First-principles data

| compound | symmetry | system | functional | result | experiment |
|---|---|---|---|---|---|
| GeSi₉C₂ | No. 25 | under uniaxial strain of +1.6% in the [100] direction | HSE06 hybrid DFT | strain energy per atom 2.673 meV per atom; uniaxial stress (tension positive) 3.155 GPa | - |
| MoRu | No. 51 | - | MS1 | volume per atom 14 Å^3/atom | - |
| KIrS₂ | No. 164 | - | DFT (PBEsol) | electron effective mass m* 0.43 m_e | - |
| MnP-type PdGe | - | - | HSE12s | volume per atom 16 Å^3/atom | volume = 15.75 Å³/atom (diffraction) |